Calculated properties

Calculations on cadmium chloride in C2/m, #12 with HSE yield a calculated E_g^dir of 4.59 eV. As measured, CdCl2 (R-3m) has a band gap of 6.4 eV (single crystal, near-normal-incidence reflectance).
With r²SCAN, we obtain for TlAsSe2 in P21, #4 an E_form of -0.26 eV atom⁻¹.